Relaxed structures from a DFT study of N on O's site in Al2O3 (R-3c)

They can include metastable forms and reference structures, such as a clean host or a free molecule. Learned potentials proposed many of the starting structures, and made any amorphous part.

A periodic cell (Al32NO47, charge +3), relaxed in r2SCAN with forces of up to 0.24 eV/Å left:
80
Lattice="-4.7595 -8.2436 0 -9.5189 0 0 -4.7595 -2.7479 -8.6638" pbc="T T T"
Al -11.841 -4.214 -8.531
Al -14.273 -8.269 -8.412
Al -9.567 -8.189 -8.448
Al -7.146 -4.102 -8.449
O -13.399 -9.636 -7.553
O -8.591 -9.547 -7.605
O -11.192 -8.357 -7.57
O -15.938 -8.33 -7.617
O -13.563 -6.68 -7.592
O -8.763 -6.739 -7.596
O -10.971 -5.502 -7.575
O -6.12 -5.405 -7.571
O -8.78 -4.226 -7.584
O -6.456 -2.611 -7.6
O -11.279 -2.828 -7.294
O -13.228 -3.923 -7.185
Al -4.904 -2.565 -6.786
Al -11.901 -6.866 -6.733
Al -7.117 -6.788 -6.749
Al -9.424 -2.795 -6.629
Al -16.622 -9.404 -6.321
Al -9.495 -5.534 -6.257
N -12.315 -3.204 -6.272
Al -11.938 -9.578 -6.25
Al -14.276 -5.512 -6.163
O -15.05 -9.745 -5.419
O -10.184 -9.738 -5.406
O -12.65 -8.144 -5.404
O -7.881 -8.111 -5.403
O -15.209 -6.882 -5.415
O -10.44 -6.888 -5.417
O -12.627 -5.667 -5.388
O -7.833 -5.601 -5.429
O -5.419 -3.931 -5.397
O -8.025 -2.723 -5.377
O -10.118 -4.067 -5.35
Al -14.297 -8.256 -4.552
Al -9.517 -8.223 -4.555
Al -11.769 -4.265 -4.583
Al -7.155 -4.13 -4.556
Al -11.916 -6.918 -4.086
Al -7.144 -6.869 -4.073
Al -9.507 -2.76 -4.042
Al -4.901 -2.754 -3.953
O -6.416 -5.369 -3.259
O -3.83 -4.093 -3.337
O -11.198 -2.871 -3.31
O -4.025 -1.304 -3.295
O -10.977 -8.267 -3.243
O -6.229 -8.249 -3.244
O -13.557 -6.995 -3.229
O -8.8 -6.996 -3.231
O -11.18 -5.43 -3.24
O -8.603 -4.129 -3.205
O -6.487 -2.854 -3.196
O -8.817 -1.261 -3.23
Al -9.531 -5.518 -2.412
Al -4.778 -5.494 -2.436
Al -2.391 -1.376 -2.431
Al -7.181 -1.346 -2.427
Al -11.932 -4.109 -1.981
Al -14.304 -8.231 -1.915
Al -9.527 -8.245 -1.911
Al -7.171 -4.132 -1.9
O -7.873 -8.366 -1.098
O -5.505 -6.746 -1.077
O -8.098 -5.503 -1.06
O -12.876 -5.439 -1.142
O -10.306 -4.299 -1.117
O -5.508 -4.206 -1.091
O -3.089 -2.633 -1.098
O -5.683 -1.378 -1.071
O -12.628 -8.361 -1.026
O -10.293 -6.817 -1.021
O -7.929 -2.622 -1.03
O -10.41 -1.38 -1.049
Al -11.994 -6.768 -0.362
Al -7.16 -6.871 -0.26
Al -9.616 -2.874 -0.346
Al -4.725 -2.748 -0.238

A periodic cell (Al32NO47, charge +4, atomic moments summing to 0.8 μB), relaxed in r2SCAN with forces of up to 0.18 eV/Å left:
80
Lattice="-4.7595 -8.2436 0 -9.5189 0 0 -4.7595 -2.7479 -8.6638" pbc="T T T"
Al -14.254 -8.242 -8.415
Al -9.483 -8.187 -8.398
Al -11.86 -4.192 -8.4
Al -7.206 -4.119 -8.408
Al -4.748 -2.743 -8.207
O -13.365 -9.634 -7.586
O -8.566 -9.592 -7.616
O -11.14 -8.369 -7.61
O -15.918 -8.308 -7.624
O -13.535 -6.756 -7.585
O -6.22 -5.46 -7.618
O -13.522 -4.25 -7.626
O -11.211 -2.654 -7.566
O -6.435 -2.642 -7.644
O -8.769 -6.747 -7.548
O -10.966 -5.526 -7.543
O -8.809 -4.235 -7.549
Al -11.892 -6.914 -6.733
Al -7.107 -6.813 -6.737
Al -9.542 -2.752 -6.727
Al -16.617 -9.487 -6.401
Al -11.908 -9.684 -6.312
Al -14.238 -5.45 -6.305
Al -9.522 -5.52 -6.14
O -10.255 -9.865 -5.381
O -15.067 -9.742 -5.447
O -12.599 -8.172 -5.441
O -7.871 -8.176 -5.42
O -10.43 -6.938 -5.383
O -15.189 -6.822 -5.447
O -12.63 -5.587 -5.411
O -7.839 -5.588 -5.389
O -10.308 -4.019 -5.384
O -5.492 -3.896 -5.448
O -8.083 -2.759 -5.415
N -4.716 -2.758 -5.426
Al -14.282 -8.241 -4.689
Al -9.478 -8.311 -4.526
Al -7.147 -4.074 -4.518
Al -11.859 -4.272 -4.432
Al -11.866 -6.946 -4.094
Al -7.134 -6.847 -4.098
Al -9.542 -2.764 -4.104
O -6.206 -8.232 -3.287
O -13.529 -7.011 -3.282
O -11.21 -2.861 -3.265
O -8.811 -1.279 -3.281
O -10.98 -8.299 -3.214
O -8.776 -7.003 -3.246
O -11.16 -5.45 -3.208
O -6.38 -5.389 -3.222
O -3.807 -4.164 -3.218
O -8.606 -4.125 -3.244
O -6.433 -2.873 -3.186
O -4.003 -1.266 -3.206
Al -4.747 -2.77 -2.619
Al -4.723 -5.57 -2.434
Al -9.495 -5.518 -2.416
Al -7.206 -1.397 -2.423
Al -2.341 -1.323 -2.433
Al -14.277 -8.258 -2.125
Al -9.499 -8.204 -1.915
Al -11.854 -4.174 -1.88
Al -7.187 -4.145 -1.912
O -5.433 -4.148 -1.162
O -3.213 -2.663 -1.165
O -7.856 -8.38 -1.089
O -10.232 -6.771 -1.075
O -12.835 -5.506 -1.084
O -8.057 -5.506 -1.084
O -10.232 -4.242 -1.093
O -7.856 -2.633 -1.079
O -5.616 -1.464 -1.142
O -12.728 -8.352 -1.004
O -5.434 -6.867 -1.004
O -10.379 -1.307 -1.026
Al -7.188 -6.866 -0.255
Al -11.853 -6.837 -0.289
Al -9.5 -2.807 -0.254
Al -4.757 -2.753 -0.038

A periodic cell (Al76NO113, charge +4, atomic moments summing to 0.8 μB), relaxed in r2SCAN:
190
Lattice="7.1392 9.6176 4.3319 11.8987 -1.3739 -4.3319 -4.7595 10.9915 -4.3319" pbc="T T T"
Al 7.136 9.63 -8.172
O 7.907 8.122 -7.609
O 5.436 9.708 -7.63
O 8.076 11.047 -7.607
Al 9.58 11.138 -6.395
Al 7.157 6.902 -6.299
Al 4.722 10.943 -6.307
O 8.78 4.238 -5.417
O 6.23 5.548 -5.415
O 10.952 5.493 -5.405
O 4.05 6.799 -5.415
O 8.765 6.809 -5.41
O 1.633 8.363 -5.414
O 11.106 8.355 -5.407
O 6.39 8.48 -5.443
O 3.823 9.62 -5.414
N 7.17 9.616 -5.419
O 6.39 10.753 -5.384
O 1.632 10.882 -5.417
O 11.11 10.884 -5.42
O 4.046 12.432 -5.413
O 8.772 12.421 -5.418
O 6.229 13.676 -5.412
O 10.964 13.739 -5.427
O 8.789 14.986 -5.413
Al 7.123 4.131 -4.58
Al 11.904 4.135 -4.575
Al -0.003 8.23 -4.578
Al 2.378 12.358 -4.578
Al 11.891 12.375 -4.57
Al 9.499 16.482 -4.572
Al 4.72 8.291 -4.524
Al 7.161 12.328 -4.528
Al 9.577 8.093 -4.435
Al 11.884 1.451 -4.079
Al 9.519 5.42 -4.08
Al 4.758 5.524 -4.096
Al -2.326 9.582 -4.077
Al 2.336 9.625 -4.093
Al 11.878 9.62 -4.093
Al 4.767 13.713 -4.089
Al 9.527 13.757 -4.085
Al 11.826 17.824 -4.083
O 8.032 -0.011 -3.261
O 5.687 4.144 -3.253
O 3.111 5.41 -3.253
O 0.712 6.985 -3.25
O 5.489 7.017 -3.255
O 10.187 9.489 -3.295
O 12.596 11.105 -3.25
O 10.447 12.388 -3.25
O -1.645 13.689 -3.294
O 10.26 15.241 -3.255
O 15.013 15.226 -3.254
O 8.061 16.483 -3.253
O 10.216 17.755 -3.251
O 10.246 1.224 -3.243
O 7.861 2.844 -3.247
O 12.643 2.873 -3.249
O 10.445 4.076 -3.246
O 7.878 5.358 -3.246
O 12.622 5.37 -3.25
O 10.244 6.917 -3.203
O -1.463 8.223 -3.245
O 8.074 8.186 -3.222
O 12.779 8.24 -3.248
O 3.275 8.262 -3.238
O 0.688 9.513 -3.249
O 5.435 9.528 -3.199
O -1.709 11.121 -3.202
O 3.065 11.101 -3.242
O 7.91 11.11 -3.22
O 5.698 12.336 -3.248
O 0.893 12.375 -3.246
O 3.108 13.607 -3.247
O 7.879 13.619 -3.242
O 12.632 13.638 -3.248
O 5.495 15.198 -3.247
O 12.838 16.512 -3.248
Al 7.135 9.604 -2.654
Al 9.508 2.71 -2.398
Al 4.764 2.77 -2.417
Al 14.288 2.815 -2.415
Al -2.381 6.848 -2.408
Al 7.125 6.787 -2.419
Al 11.919 6.835 -2.394
Al 2.35 6.875 -2.415
Al -0.017 10.998 -2.403
Al 4.682 11.03 -2.413
Al 9.576 11.028 -2.42
Al 14.251 10.994 -2.405
Al 2.384 15.096 -2.404
Al 7.146 15.125 -2.412
Al 11.91 15.129 -2.405
Al 9.48 19.233 -2.404
Al 4.752 0.014 -1.929
Al 7.147 4.096 -1.925
Al 11.884 4.093 -1.914
Al 2.397 4.153 -1.939
Al -0.019 8.241 -1.929
Al 9.537 8.166 -1.868
Al 4.678 8.253 -1.912
Al 14.242 8.252 -1.929
Al 2.348 12.371 -1.924
Al 7.17 12.425 -1.91
Al 11.903 12.388 -1.923
Al 16.639 12.359 -1.927
Al 0.011 16.485 -1.929
Al 4.761 16.456 -1.926
Al 9.522 16.495 -1.92
O 6.441 8.26 -1.202
O 8.66 9.686 -1.198
O 6.307 10.903 -1.191
O 4.021 1.49 -1.091
O 6.216 2.746 -1.085
O 1.44 2.77 -1.118
O -0.741 3.981 -1.081
O 4.039 4.024 -1.089
O 8.795 3.98 -1.081
O 1.646 5.614 -1.089
O 6.406 5.634 -1.086
O 11.17 5.585 -1.08
O 15.951 5.618 -1.085
O 3.831 6.882 -1.079
O 13.347 6.867 -1.085
O 1.626 8.139 -1.089
O 11.157 8.129 -1.076
O 15.914 8.118 -1.114
O 4.008 9.749 -1.053
O 13.529 9.734 -1.08
O 1.414 10.997 -1.081
O 10.942 10.968 -1.095
O 15.726 10.988 -1.09
O 4.045 12.241 -1.081
O 8.805 12.251 -1.06
O 13.537 12.259 -1.083
O 1.639 13.847 -1.08
O 6.408 13.845 -1.074
O 11.18 13.872 -1.084
O 3.83 15.102 -1.074
O 8.597 15.12 -1.091
O 1.649 16.376 -1.088
O 6.402 16.372 -1.085
O 4.04 17.977 -1.107
O 6.179 19.264 -1.072
O 8.579 6.841 -1.049
Al 2.402 1.45 -0.297
Al 16.573 9.615 -0.255
Al 2.409 17.798 -0.254
Al 4.75 5.509 -0.245
Al 9.532 5.45 -0.231
Al 2.333 9.619 -0.237
Al 11.891 9.61 -0.238
Al 4.758 13.741 -0.238
Al 9.531 13.774 -0.243
Al 7.13 9.62 -0.129
Al 4.791 2.776 0.226
Al 2.363 6.879 0.23
Al 11.897 6.855 0.246
Al 14.247 11 0.244
Al 2.38 15.094 0.247
Al 7.135 15.121 0.234
Al 7.167 6.815 0.26
Al 4.689 10.99 0.257
Al 9.54 11.048 0.255
O 5.498 4.26 1.075
O 3.319 5.532 1.083
O 8.07 5.47 1.091
O 10.25 6.734 1.079
O 5.516 6.815 1.081
O 3.074 8.363 1.074
O 7.864 8.354 1.082
O 12.588 8.36 1.089
O 5.672 9.619 1.083
O 10.37 9.62 1.084
O 3.067 10.882 1.085
O 7.863 10.882 1.084
O 12.592 10.882 1.075
O 5.509 12.423 1.086
O 10.256 12.501 1.083
O 3.305 13.721 1.082
O 8.07 13.76 1.072
O 5.488 14.977 1.092
Al 4.691 8.248 1.909
Al 9.54 8.188 1.91
Al 7.164 12.421 1.905
Al 7.13 9.616 2.297
O 6.307 8.331 3.358
O 8.66 9.55 3.366
O 6.441 10.977 3.369

A periodic cell (Al32NO47, charge +4, net moment 1 μB), relaxed in HSE06:
80
Lattice="-4.7595 -8.2436 0 -9.5189 0 0 -4.7595 -2.7479 -8.6638" pbc="T T T"
Al -14.254 -8.24 -8.415
Al -9.48 -8.189 -8.398
Al -11.862 -4.191 -8.399
Al -7.205 -4.115 -8.411
Al -4.747 -2.742 -8.217
O -13.361 -9.632 -7.586
O -8.563 -9.592 -7.619
O -11.139 -8.368 -7.611
O -15.918 -8.309 -7.62
O -13.539 -6.751 -7.581
O -6.22 -5.458 -7.618
O -13.523 -4.247 -7.626
O -11.209 -2.651 -7.567
O -6.434 -2.639 -7.648
O -8.772 -6.745 -7.542
O -10.965 -5.523 -7.538
O -8.807 -4.236 -7.544
Al -11.894 -6.914 -6.733
Al -7.106 -6.807 -6.735
Al -9.543 -2.751 -6.728
Al -16.61 -9.486 -6.404
Al -11.909 -9.682 -6.313
Al -14.24 -5.445 -6.303
Al -9.523 -5.52 -6.133
O -15.065 -9.743 -5.45
O -10.26 -9.881 -5.38
O -12.6 -8.169 -5.443
O -7.872 -8.182 -5.422
O -10.433 -6.939 -5.383
O -15.192 -6.821 -5.447
O -12.63 -5.581 -5.41
O -7.839 -5.592 -5.388
O -10.306 -4.02 -5.381
O -5.499 -3.881 -5.449
O -8.084 -2.759 -5.415
N -4.736 -2.758 -5.423
Al -14.282 -8.241 -4.698
Al -9.48 -8.317 -4.529
Al -7.148 -4.077 -4.517
Al -11.851 -4.274 -4.428
Al -11.865 -6.953 -4.096
Al -7.135 -6.845 -4.098
Al -9.543 -2.764 -4.104
O -6.205 -8.236 -3.294
O -13.531 -7.012 -3.288
O -11.207 -2.863 -3.264
O -8.808 -1.277 -3.287
O -10.979 -8.302 -3.214
O -8.779 -7.007 -3.249
O -11.16 -5.448 -3.211
O -6.381 -5.389 -3.221
O -3.804 -4.165 -3.214
O -8.601 -4.127 -3.245
O -6.434 -2.875 -3.181
O -4.004 -1.268 -3.205
Al -4.746 -2.773 -2.61
Al -4.72 -5.569 -2.434
Al -9.494 -5.52 -2.417
Al -7.205 -1.4 -2.42
Al -2.342 -1.324 -2.433
Al -14.277 -8.259 -2.133
Al -9.497 -8.21 -1.915
Al -11.859 -4.171 -1.875
Al -7.183 -4.142 -1.91
O -5.429 -4.148 -1.16
O -3.213 -2.66 -1.161
O -7.855 -8.381 -1.091
O -10.233 -6.773 -1.076
O -12.834 -5.506 -1.084
O -8.057 -5.506 -1.084
O -10.232 -4.242 -1.092
O -7.856 -2.634 -1.077
O -5.617 -1.465 -1.14
O -12.728 -8.354 -1.007
O -5.429 -6.869 -1.006
O -10.378 -1.305 -1.028
Al -7.183 -6.87 -0.257
Al -11.859 -6.841 -0.293
Al -9.498 -2.802 -0.253
Al -4.758 -2.752 -0.033

A periodic cell (Al32NO47, charge +4, net moment 1 μB), relaxed in DD-RSH-CAM with forces of up to 0.14 eV/Å left:
80
Lattice="-4.7595 -8.2436 0 -9.5189 0 0 -4.7595 -2.7479 -8.6638" pbc="T T T"
Al -14.25 -8.237 -8.417
Al -9.474 -8.189 -8.397
Al -11.865 -4.191 -8.397
Al -7.203 -4.107 -8.411
Al -4.745 -2.737 -8.23
O -6.432 -2.628 -7.667
O -13.356 -9.63 -7.587
O -8.554 -9.595 -7.638
O -11.138 -8.366 -7.615
O -15.915 -8.307 -7.624
O -13.539 -6.744 -7.582
O -6.222 -5.454 -7.619
O -13.531 -4.244 -7.642
O -11.203 -2.646 -7.569
O -8.772 -6.741 -7.545
O -10.963 -5.52 -7.539
O -8.805 -4.237 -7.547
Al -11.892 -6.914 -6.733
Al -7.106 -6.798 -6.736
Al -9.542 -2.752 -6.728
Al -16.594 -9.468 -6.419
Al -11.917 -9.68 -6.318
Al -14.24 -5.439 -6.306
Al -9.523 -5.522 -6.131
O -15.056 -9.738 -5.46
O -15.195 -6.822 -5.452
O -5.525 -3.875 -5.452
O -10.286 -9.886 -5.379
O -12.605 -8.161 -5.446
O -7.873 -8.186 -5.425
O -10.436 -6.937 -5.378
O -12.63 -5.578 -5.407
O -7.843 -5.6 -5.384
O -10.296 -4.024 -5.371
O -8.087 -2.759 -5.416
N -4.774 -2.758 -5.423
Al -14.284 -8.239 -4.699
Al -9.481 -8.321 -4.526
Al -7.155 -4.078 -4.511
Al -11.835 -4.291 -4.414
Al -11.865 -6.961 -4.094
Al -7.133 -6.847 -4.098
Al -9.54 -2.762 -4.104
O -6.203 -8.239 -3.291
O -13.532 -7.017 -3.285
O -11.2 -2.869 -3.261
O -8.806 -1.275 -3.283
O -10.981 -8.306 -3.213
O -8.779 -7.014 -3.249
O -11.157 -5.449 -3.208
O -6.379 -5.393 -3.219
O -3.795 -4.163 -3.197
O -8.597 -4.129 -3.243
O -6.429 -2.885 -3.163
O -4.012 -1.271 -3.191
Al -4.743 -2.777 -2.599
Al -4.714 -5.568 -2.435
Al -9.491 -5.523 -2.415
Al -7.202 -1.409 -2.419
Al -2.347 -1.326 -2.435
Al -14.278 -8.26 -2.133
Al -9.498 -8.213 -1.914
Al -11.861 -4.17 -1.867
Al -7.18 -4.14 -1.908
O -5.425 -4.149 -1.159
O -3.214 -2.658 -1.159
O -7.856 -8.38 -1.093
O -10.232 -6.772 -1.078
O -12.831 -5.507 -1.084
O -8.057 -5.505 -1.085
O -10.232 -4.243 -1.09
O -7.857 -2.634 -1.074
O -5.617 -1.467 -1.137
O -12.728 -8.357 -1.009
O -5.426 -6.867 -1.006
O -10.38 -1.304 -1.031
Al -7.182 -6.87 -0.261
Al -11.859 -6.843 -0.301
Al -9.499 -2.8 -0.254
Al -4.758 -2.75 -0.03
